{"formula": "ZrSnSe4", "sg": "Imma", "case": "(110) surface, 8.2 Å film", "xc": "PET-MAD-S 1.6 (machine-learned potential)", "surface energy [J/m^2]": 0.38}
{"formula": "Al4AsSb3", "sg": "I-42m", "case": "Pb substituting for Al, 12.5% Pb", "xc": "r2SCAN meta-GGA", "calculated occupied-unoccupied gap [eV]": 0.000}
{"formula": "CrSBr", "sg": "Pmmn", "xc": "r2SCAN+rVV10", "magnetic moment per atom [μB/atom]": 1.00, "measured": "saturation moment per atom 0.9167 μB (orthorhombic layered van der Waals, single crystal, in a saturating field, magnetization)"}
{"formula": "Hg6Si2O7", "sg": "C2/m", "case": "Pb substituting for Hg (site 2 of 2), 1 in 12", "xc": "DFT (PBEsol)", "ΔE_sub [eV]": -0.09}